Calculated properties

We ran PBEsol+SOC on AgPt4Ba (No. 216) and found that its density of states within about 0.2 eV of the Fermi energy is 0.444 states/eV per atom. When Sn2FeRhSr2 (No. 115) is calculated with PBEsol (remark: not the ground state), the magnetic moment is 0.4 μB/atom. When VCo2Pb (Fm-3m) is calculated with HSE06 (remark: doubtful: the cell isn't fully relaxed), the magnetic moment is 0.9 μB/atom. When MnIn12 (Im-3) is calculated with PBEsol+DMFT, the largest lasting magnetic moment of any d shell in the paramagnetic regime is 3.676 μB and the max. d-shell μ_inst is 3.789 μB. When Pd7Co (No. 225) (at the lattice parameters of CoFe7) is calculated with r2SCAN+rVV10, the magnetic moment is 0.5 μB/atom. When Ru3V2Y (No. 123) is calculated with PBEsol, the atomic volume is 15 Å³/atom. When BiGaIr2Nb2 (No. 122) (at the lattice parameters of Nb2Co2GaBi) is calculated with PBEsol (remark: doubtful), the conduction-band effective mass is 0.19 m_0. When Al4RhCu (No. 65) is calculated with LAK (remark: doubtful: it includes the strain energy of another functional's geometry), the formation energy from the elements is -0.5 eV atom⁻¹. When InPd5Sc4 (No. 123) is calculated with r2SCAN-L, the density of states within about 0.2 eV of the Fermi energy is 0.632 states/eV per atom. We ran r2SCAN on CoTa2 (No. 140) (uniaxial ε_[110] = +3%, ε_⊥ = 0) (remark: doubtful: the average over energy may be far from the value at the Fermi level itself, and can even change the other way) and found that its density of states within about 0.2 eV of the Fermi energy is 0.869 states/eV per atom. When La2O3 (No. 62) is calculated with PBEsol, the conduction-band effective mass is 0.79 m_0. When AlPd8 (No. 139) is calculated with EAM (force field), the atomic volume is 15 Å³/atom. We ran r2SCAN on Pt3Zr2 (No. 63) and found that its formation energy from the elements is -1.2 eV atom⁻¹. When VTe2 (P63mc) (+1.5% biaxial strain in the (0001) plane) is calculated with BEEF-vdW (remark: doubtful), the atomic volume is 28 Å³/atom. As measured, unstrained VTe2 (C2/m) has a volume of 24.47 Å³/atom (diffraction). We ran HSE06 on Cu5Pt (No. 123) and found that its atomic volume is 13 Å³/atom. We ran r2SCAN on InNi8Ca3 (No. 160) and found that its formation energy from the elements is -0.1 eV atom⁻¹.